Simulation summary

Formula  Space group  measured  Theory  Remark  ω_max(Γ) [cm-1]
hexagonal barium manganite  P63mc  highest zone-centre phonon 660 cm⁻¹ (single crystal, 295 K, Raman)  r2SCAN+D4  without LO-TO splitting  679